Simulation summary

With HSE, we obtain for tetragonal aluminum selenide Al2Se5 (I4/m, #87) a calculated band gap of 2.36 eV.

Calculations on tetragonal intermetallic SrPtGa3 (I4mm, #107) with GGA-PBEsol yield a volume of 20.1 Å³ per atom.

With r²SCAN+D3(BJ), we obtain for rhombohedral S3 Se2 Te1 Ti3 (R3, #146) (remark: without LO-TO splitting) a highest zone-center phonon of 363 cm⁻¹.

Calculations on monoclinic Ba2 Cu2 S1 Se1 Te1 (Cm, #8) (-1% (001) biaxial strain) with M06-2X yield a calculated band gap of 4.10 eV.

Calculations on monoclinic intermetallic MnCo4Pd (P2/m, #10) with optB88-vdW (remark: doubtful: it includes the strain energy of another functional's geometry) yield a formation energy of 0.08 eV per atom.

With SCAN+rVV10, we obtain for orthorhombic Ge5 Se4 Te1 (Immm, #71) (remark: doubtful: it includes the strain energy of another functional's geometry) a formation energy of -0.14 eV per atom.

With HSE, we obtain for tetragonal zinc nickel phosphide ZnNiP (P4/nmm, #129) a calculated band gap of 0.00 eV.

With MACE-MPA-0 (machine-learned potential), we obtain for tetragonal intermetallic Ti2PdAg (P4/mmm, #123) a volume of 16.4 Å³ per atom.

With PET-OMAD-S (machine-learned potential), we obtain for hexagonal magnesium molybdenum nitride MgMoN2 (P63/mmc, #194) a volume of 9.6 Å³ per atom. Experimentally, it has a volume of 9.68 Å³/atom (298 K, diffraction).

Calculations on ScPtCo4 (F-43m) with r²SCAN yield a lowest optical phonon at the zone centre (negative if imaginary) of 113.4 cm⁻¹.

Calculations on tetragonal calcium palladium hydride Ca2PdH4 (I4/mmm, #139) with GGA-PBEsol yield an elastic constant C13 of 28.77 GPa, an elastic constant C33 of 102.2 GPa, an elastic constant C44 of 26.21 GPa, a Poisson's ratio (Hill average) of 0.244, a longitudinal speed of sound in a polycrystal of 5.010 km/s and a transverse speed of sound in a polycrystal of 2.914 km/s.

Calculations on tetragonal silver manganese lead selenide Ag2MnPbSe4 (I-42m, #121) with PET-OMat-S (machine-learned potential) yield a volume of 28.1 Å³ per atom.